Computed values

According to SevenNet-l3i5 (machine-learned potential), LaGaGe (space group I41md) has an average volume per atom of 24 Å^3/atom.
According to DFT-HSE06, Sn₈S₂Se₃Te₃ (space group Pmm2, #25) (biaxially strained by +2% in the (010) plane) has a calculated band gap Eg of 0.2 eV.
According to DFT-PBE, LaNi₄Cu (space group P6̄m2, #187) (remark: doubtful: the run may have ended in a false, metastable or unconverged electronic or spin state) has a largest single-site spin moment (m_max) of 0.025 Bohr magnetons.
At the MS2 level, a sheet of InGaSe2 (remark: doubtful) shows a valence band maximum below the vacuum level of 6.2 eV.
Experimentally, Mg3P2 (Ia-3) has a band gap of 1.6 eV (approximate value). According to GW (G0W0@PBE), magnesium phosphide (space group Pn3̄m, #224) has a calculated band gap Eg of 1.7 eV.
At the DFT-r2SCAN level, chalcopyrite cadmium germanium phosphide ([100] axis strained by +1.5%, remaining dimensions unchanged) shows a mean nearest-neighbour distance of 2.404 angstrom, a minimum first-shell coordination distance d_min of Cd of 2.581 angstrom and a largest Cd–ligand distance in the first coordination shell of 2.583 angstrom.
According to vdW-DF-cx, KLaZr2O6 (space group Amm2) has an electron band mass of 0.70 mₑ.
At the DFT-PBEsol level, In₆As₅Sb (space group P3m1, #156) (biaxially strained by -3% in the (112̄0) plane) shows a strain energy of 16.44 meV atom⁻¹ and an average in-plane stress (tensile positive) of -3.076 GPa.
According to rev-vdW-DF2, FeBN₂ (space group P3̄m1, #164) has an average volume per atom of 10 Å^3/atom.
According to DFT-PBE, ScCu₃In₂O₆ (space group C2/m, #12) (ε_[100] = -1.5%, uniaxial) (remark: doubtful) has a hole effective mass (harmonic mean over directions) of 3.334 mₑ.
According to DFT-PBE, Hf3P2S3 (space group P-62m) (+0.5% biaxial strain in the (0001) plane) has an electronic DOS in a window of about ±0.2 eV centered on the Fermi energy of 0.143 states/eV per atom, a strain energy of 0.782 meV atom⁻¹ and an average in-plane stress (tensile positive) of 1.589 GPa.
According to rSCAN, Ca₂TiSnO₆ (space group Pmm2, #25) has a calculated minimum direct band gap of 3.737 eV.
According to DFT-HSE06, a two-dimensional crystal of HfSnS₄ has a calculated band gap Eg of 1.2 eV.
According to vdW-DF-C09, Ta2O5 (space group Pmm2) (+1% uniaxial strain along [001], other dimensions held) has an electron band mass of 0.55 mₑ.
According to PBE+D3(BJ), trigonal tellurium (ε_[112̄0] = -1.5%, uniaxial) has a strain averaged over the two transverse directions of 0.415 %.
According to DFT-PBE, Ir₂PtCoSi₄ (space group Pm, #6) has an electronic DOS in a window of about ±0.2 eV centered on the Fermi energy of 0.249 states/eV per atom.
At the PET-MAD-S 1.6 (machine-learned potential) level, Nb₂AsP (space group Imm2, #44) (remark: without LO-TO splitting) shows a highest Γ-point phonon frequency of 346 cm^-1.
According to DFT-r2SCAN, Zn₂SnSiO₆ (space group R3, #146) ((0001) in-plane biaxial strain of +2.4%, no out-of-plane cell relaxation) has an electron band mass of 0.26 mₑ.
According to PBE+D3(BJ), WMoS2Se2 (space group Pm) (-4.5% biaxial strain in the (001) plane, other dimensions held) (remark: doubtful) has an electron band mass of 0.40 mₑ.
According to MACE-MPA-0 (machine-learned potential), Sr₂HfTiO₆ (space group C2/m, #12) has a B0 of 164 GPa.
At the HSE06@PBE level, Pb₂HfZrO₆ (space group R3m, #160) shows a calculated minimum direct band gap of 4.499 eV.
According to MACE-MPA-0 (machine-learned potential), HfOs (space group Pm-3m) (+1% biaxial strain in the (111) plane) has a softest optical mode frequency at q = 0 (negative if unstable) of 128.9 cm^-1.
Experiment gives unstrained PrBi2O4I (P4/mmm) a = 3.969, c = 9.619 Å (diffraction). According to DFT-PBEsol, PrBi2O4I (space group P4/mmm) (-1% uniaxial strain along [100]) has a lattice parameter c of 9.472 angstrom, a density of 8.428 g cm⁻³, a mean nearest-neighbour distance of 2.439 angstrom, a minimum first-shell coordination distance d_min of Bi of 2.246 angstrom, a largest Bi–ligand distance in the first coordination shell of 2.261 angstrom and a strain averaged over the two transverse directions of 0.369 %.
Experimentally, unstrained Ni0.5Pt0.5 (alloy, Fm-3m) has a saturation moment per atom of 0.22 μB (average moment per atom). According to DFT-PBEsol, NiPt (space group Pm3̄m, #221) (lattice fixed to that of NiAl) has a magnetization M of 0.0 μB/atom.
According to PBE+U, Bi2Mn4O11 (space group C2/m) has a unit-cell edge length a of 14.15 angstrom, a b-axis lattice constant of 3.756 angstrom, a lattice parameter c of 10.02 angstrom and a lattice angle β of the conventional cell of 132.7 deg.
At the MACE-MPA-0 (machine-learned potential) level, InAl₃S₆ (space group Cm, #8) shows a ΔEf of -0.9 eV/atom.
At the DFT-PBEsol level, CrMnPSb (space group P3m1) shows a magnetization M of 1.1 μB/atom.
According to DFT-PBEsol, Sr₃LaTaAl₃O₁₂ (space group Amm2, #38) (ε_[100] = -0.8%, uniaxial) has a largest O–ligand distance in the first coordination shell of 1.974 angstrom and a strain averaged over the two transverse directions of 0.220 %.
According to revTPSS, Ti₂NbN₃ (space group P3̄m1, #164) (biaxially strained by -1.5% in the (0001) plane) has an electronic DOS in a window of about ±0.2 eV centered on the Fermi energy of 0.440 states/eV per atom.
At the HSE06@PBE level, Zn₄Se₃Te (space group Cm, #8) (ε_[010] = +1%, uniaxial) shows a calculated minimum direct band gap of 1.698 eV.
According to DFT-PBEsol, L10 NiFe (space group P4/mmm, #123) (remark: without LO-TO splitting) has a highest Γ-point phonon frequency of 300 cm^-1.
According to DFT-r2SCAN, NaLi₃V₄O₁₂ (space group C2, #5) has a largest single-site spin moment (m_max) of 0.000 Bohr magnetons.